{"compound": "BiSbTe2", "space_group": "No. 156", "system": "+1.2% biaxial strain in the (0001) plane", "method": "PBE+D3(BJ)", "lattice constant a [Å]": 4.413, "lattice constant c [Å]": 23.27, "density [g/cm³]": 7.438, "mean distance to the nearest neighbour [Å]": 3.071, "shortest distance from Te to its first shell of neighbours [Å]": 3.024, "longest distance from Te to its first shell of neighbours [Å]": 3.401}
{"compound": "Hf3Nb2C5", "space_group": "No. 166", "system": "+2.4% biaxial strain in the (0001) plane", "method": "DFT-LDA", "lattice constant a [Å]": 3.271, "lattice constant c [Å]": 38.55, "density [g/cm³]": 10.89, "mean distance to the nearest neighbour [Å]": 2.278, "shortest distance from Nb to its first shell of neighbours [Å]": 2.249, "longest distance from Nb to its first shell of neighbours [Å]": 2.271}
{"compound": "TaNbAsP", "space_group": "No. 44", "system": "-0.75% biaxial strain in the (001) plane", "method": "DFT (r2SCAN)", "lattice constant a [Å]": 3.351, "lattice constant b [Å]": 3.377, "lattice constant c [Å]": 11.69, "density [g/cm³]": 9.534, "mean distance to the nearest neighbour [Å]": 2.548, "shortest distance from Nb to its first shell of neighbours [Å]": 2.553}
{"compound": "copper dioxide", "space_group": "No. 227", "method": "DFT (PBE)", "lattice constant a [Å]": 8.293, "density [g/cm³]": 4.451, "mean distance to the nearest neighbour [Å]": 1.951}
{"compound": "Rb2Cr2O7", "space_group": "C2/c", "system": "-3% uniaxial strain along [010]", "observed": "Rb2Cr2O7 (C2/c): a = 13.33, b = 7.55, c = 7.73 Å (X-ray diffraction, on the paper's own axes); unstrained Rb2Cr2O7 (triclinic, P-1): density = 3.125 g/cm³", "method": "DFT-LDA", "lattice constant a [Å]": 12.95, "lattice constant b [Å]": 7.098, "lattice constant c [Å]": 7.508, "density [g/cm³]": 3.728, "mean distance to the nearest neighbour [Å]": 1.832, "shortest distance from Rb to its first shell of neighbours [Å]": 2.756}
{"compound": "copper(II) oxide", "space_group": "No. 64", "system": "+1.2% biaxial strain in the (001) plane", "observed": "unstrained CuO (tenorite, C2/c): density = 6.4 g/cm³", "method": "r2SCAN+rVV10", "lattice constant a [Å]": 3.954, "lattice constant b [Å]": 5.259, "lattice constant c [Å]": 7.774, "density [g/cm³]": 6.538, "mean distance to the nearest neighbour [Å]": 1.947, "shortest distance from O to its first shell of neighbours [Å]": 1.947}
{"compound": "CoPd", "space_group": "No. 166", "method": "DFT (PBEsol)", "lattice constant a [Å]": 2.642, "lattice constant c [Å]": 12.71, "density [g/cm³]": 10.72, "mean distance to the nearest neighbour [Å]": 2.610, "shortest distance from Pd to its first shell of neighbours [Å]": 2.610, "longest distance from Pd to its first shell of neighbours [Å]": 2.642}
{"compound": "NaFeO2", "space_group": "C2/m", "system": "-0.75% biaxial strain in the (001) plane", "observed": "unstrained NaFeO2 (phase not stated): density = 4.05 g/cm³", "method": "DFT (PBE)", "lattice constant a [Å]": 5.334, "lattice constant b [Å]": 2.990, "lattice constant c [Å]": 5.679, "density [g/cm³]": 4.286, "mean distance to the nearest neighbour [Å]": 2.121, "shortest distance from O to its first shell of neighbours [Å]": 2.035}
{"compound": "wurtzite AlN", "space_group": "P63mc", "system": "-0.75% biaxial strain in the (0001) plane", "observed": "unstrained AlN (P63mc): a = 3.111, c = 4.978 Å; unstrained AlN (wurtzite, P63mc): density = 3.26 g/cm³ (300 K)", "method": "DFT (PBEsol)", "lattice constant a [Å]": 3.091, "lattice constant c [Å]": 5.011, "density [g/cm³]": 3.282, "mean distance to the nearest neighbour [Å]": 1.884, "shortest distance from N to its first shell of neighbours [Å]": 1.884, "longest distance from N to its first shell of neighbours [Å]": 1.902}
{"compound": "holmium manganite", "space_group": "No. 185", "observed": "a = 6.136, c = 11.42 Å (hexagonal)", "method": "PBE+U", "lattice constant a [Å]": 6.194, "lattice constant c [Å]": 11.52}
{"compound": "CdHgCl2Br2", "space_group": "No. 11", "method": "PBE+D3(BJ)", "lattice constant a [Å]": 6.841, "lattice constant b [Å]": 3.970, "lattice constant c [Å]": 12.43, "density [g/cm³]": 5.426, "mean distance to the nearest neighbour [Å]": 2.718, "β of the conventional cell [°]": 99.63}
{"compound": "MgCo2Zn7O10", "space_group": "No. 156", "method": "PBE+U", "lattice constant a [Å]": 3.289, "lattice constant c [Å]": 26.40}
{"compound": "CoIr2RuSi4", "space_group": "Pm", "system": "at 6 GPa", "method": "DFT (r2SCAN)", "lattice constant a [Å]": 5.552, "lattice constant b [Å]": 2.953, "lattice constant c [Å]": 6.297, "density [g/cm³]": 10.56, "mean distance to the nearest neighbour [Å]": 2.355, "mean distance from the Ir site to its 10 nearest neighbours [Å]": 2.628}
{"compound": "yttrium oxyorthogermanate", "space_group": "No. 15", "system": "+2.4% biaxial strain in the (100) plane", "observed": "Y2GeO5 (C2/c): b = 6.829 Å (300 K, powder XRD, on the paper's own axes); unstrained Y2GeO5 (phase not stated): density = 4.83 g/cm³", "method": "DFT (PBEsol)", "lattice constant a [Å]": 14.63, "lattice constant b [Å]": 6.963, "lattice constant c [Å]": 10.64, "density [g/cm³]": 4.774, "mean distance to the nearest neighbour [Å]": 1.924, "shortest distance from Y to its first shell of neighbours [Å]": 2.199}
{"compound": "Nb3Ru8Al", "space_group": "No. 160", "method": "DFT (PBEsol)", "lattice constant a [Å]": 5.041, "lattice constant c [Å]": 24.62, "density [g/cm³]": 10.25, "mean distance to the nearest neighbour [Å]": 2.641}
{"compound": "NiAs-type chromium monoantimonide", "space_group": "No. 194", "system": "at 2.5 GPa", "observed": "CrSb (NiAs type, P63/mmc) at ambient pressure: a = 4.108, c = 5.44 Å (Cr-rich, alloy with 45.7 at.% Sb); CrSb (hexagonal, P63/mmc) at ambient pressure: density = 7.11 g/cm³ (298 K)", "method": "DFT-LDA", "lattice constant a [Å]": 3.866, "lattice constant c [Å]": 5.580, "density [g/cm³]": 7.992, "mean distance to the nearest neighbour [Å]": 2.632, "shortest distance from Sb to its first shell of neighbours [Å]": 2.632, "longest distance from Sb to its first shell of neighbours [Å]": 2.632}
{"compound": "InGaPAs", "space_group": "No. 25", "method": "DFT (PBE)", "lattice constant a [Å]": 4.111, "lattice constant b [Å]": 4.138, "lattice constant c [Å]": 5.880, "density [g/cm³]": 4.821, "mean distance to the nearest neighbour [Å]": 2.486, "shortest distance from As to its first shell of neighbours [Å]": 2.497}
{"compound": "Hg2Zn2SeSTe2", "space_group": "No. 25", "method": "DFT-LDA", "lattice constant a [Å]": 4.250, "lattice constant b [Å]": 16.69, "lattice constant c [Å]": 5.984, "density [g/cm³]": 7.027, "mean distance to the nearest neighbour [Å]": 2.492}
{"compound": "ScIn4GaN6", "space_group": "No. 12", "system": "-2.4% biaxial strain in the (001) plane", "method": "DFT (PBEsol)", "lattice constant a [Å]": 16.31, "lattice constant b [Å]": 3.144, "lattice constant c [Å]": 5.695, "density [g/cm³]": 7.876, "mean distance to the nearest neighbour [Å]": 2.196, "shortest distance from In to its first shell of neighbours [Å]": 2.236}
{"compound": "WSSe", "system": "isolated sheet, +2% uniaxial strain in its plane, at right angles to a shortest lattice vector", "method": "DFT (PBEsol)", "lattice constant a [Å]": 3.198, "lattice constant b [Å]": 5.661, "mean distance to the nearest neighbour [Å]": 2.444, "height between the outermost atoms [Å]": 3.359, "shortest distance from Se to its first shell of neighbours [Å]": 2.522, "longest distance from Se to its first shell of neighbours [Å]": 2.544}
{"compound": "HfZrSe4", "space_group": "No. 166", "method": "DFT (PBEsol)", "lattice constant a [Å]": 4.947, "lattice constant c [Å]": 17.88, "density [g/cm³]": 7.696, "mean distance to the nearest neighbour [Å]": 2.661, "shortest distance from Hf to its first shell of neighbours [Å]": 2.638, "longest distance from Hf to its first shell of neighbours [Å]": 2.872}
{"compound": "CoNi3Si4", "space_group": "No. 6", "system": "+2% uniaxial strain along [010]", "method": "DFT (PBE)", "lattice constant a [Å]": 5.145, "lattice constant b [Å]": 3.320, "lattice constant c [Å]": 5.676, "density [g/cm³]": 5.950, "mean distance to the nearest neighbour [Å]": 2.278, "shortest distance from Co to its first shell of neighbours [Å]": 2.263}
{"compound": "W2SeTe3", "system": "isolated sheet, +3% uniaxial strain in its plane, at right angles to a shortest lattice vector", "method": "DFT (PBE)", "lattice constant a [Å]": 3.473, "lattice constant b [Å]": 6.219, "mean distance to the nearest neighbour [Å]": 2.651, "height between the outermost atoms [Å]": 3.669, "shortest distance from Se to its first shell of neighbours [Å]": 2.566, "longest distance from Se to its first shell of neighbours [Å]": 2.573}
{"compound": "Al6WO12", "space_group": "R-3", "method": "DFT (PBEsol)", "lattice constant a [Å]": 8.623, "lattice constant c [Å]": 8.056, "density [g/cm³]": 5.163, "mean distance to the nearest neighbour [Å]": 1.871}
{"compound": "Ga2Al2N2AsP", "space_group": "No. 3", "system": "+1.5% biaxial strain in the (001) plane", "method": "DFT (r2SCAN)", "lattice constant a [Å]": 5.058, "lattice constant b [Å]": 5.060, "lattice constant c [Å]": 4.950, "density [g/cm³]": 4.290, "mean distance to the nearest neighbour [Å]": 2.093, "shortest distance from P to its first shell of neighbours [Å]": 2.309}
{"compound": "Fe2Co4InAl", "space_group": "No. 166", "system": "+1.2% biaxial strain in the (0001) plane", "method": "DFT (PBEsol)", "lattice constant a [Å]": 4.108, "lattice constant c [Å]": 19.91, "density [g/cm³]": 8.375, "mean distance to the nearest neighbour [Å]": 2.401, "shortest distance from Co to its first shell of neighbours [Å]": 2.373, "longest distance from Co to its first shell of neighbours [Å]": 3.013}
{"compound": "lanthanum yttriate", "space_group": "No. 156", "system": "at 10 GPa", "method": "DFT (PBEsol)", "lattice constant a [Å]": 3.732, "lattice constant c [Å]": 5.665, "density [g/cm³]": 6.704, "mean distance to the nearest neighbour [Å]": 2.270, "shortest distance from Y to its first shell of neighbours [Å]": 2.165, "longest distance from Y to its first shell of neighbours [Å]": 2.201}
{"compound": "GeSc2Te4", "space_group": "F222", "method": "DFT (PBEsol)", "lattice constant a [Å]": 8.219, "lattice constant b [Å]": 8.221, "lattice constant c [Å]": 11.52, "density [g/cm³]": 5.743, "mean distance to the nearest neighbour [Å]": 2.879}
{"compound": "VNiSi", "space_group": "No. 216", "method": "DFT (PBEsol)", "lattice constant a [Å]": 5.432, "density [g/cm³]": 5.708, "mean distance to the nearest neighbour [Å]": 2.352}
{"compound": "Cd2TiGeO6", "space_group": "R3", "method": "DFT (PBE)", "lattice constant a [Å]": 5.259, "lattice constant c [Å]": 15.10, "density [g/cm³]": 6.078, "mean distance to the nearest neighbour [Å]": 1.976, "shortest distance from Ti to its first shell of neighbours [Å]": 1.924, "longest distance from Ti to its first shell of neighbours [Å]": 2.067}
{"compound": "AlB2-type titanium diboride", "space_group": "No. 191", "system": "at 16 GPa", "observed": "TiB2 (AlB2 type, P6/mmm) at ambient pressure: density = 4.52 g/cm³ (X-ray density); TiB2 (P6/mmm) at ambient pressure: a = 3.029, c = 3.228 Å (diffraction)", "method": "DFT (PBEsol)", "lattice constant a [Å]": 2.970, "lattice constant c [Å]": 3.113, "density [g/cm³]": 4.851, "mean distance to the nearest neighbour [Å]": 1.915, "shortest distance from B to its first shell of neighbours [Å]": 1.715, "longest distance from B to its first shell of neighbours [Å]": 1.715}
{"compound": "Cu2InGaSe4", "space_group": "No. 5", "method": "DFT (PBE)", "lattice constant a [Å]": 8.166, "lattice constant b [Å]": 11.55, "lattice constant c [Å]": 5.775, "density [g/cm³]": 5.409, "mean distance to the nearest neighbour [Å]": 2.469}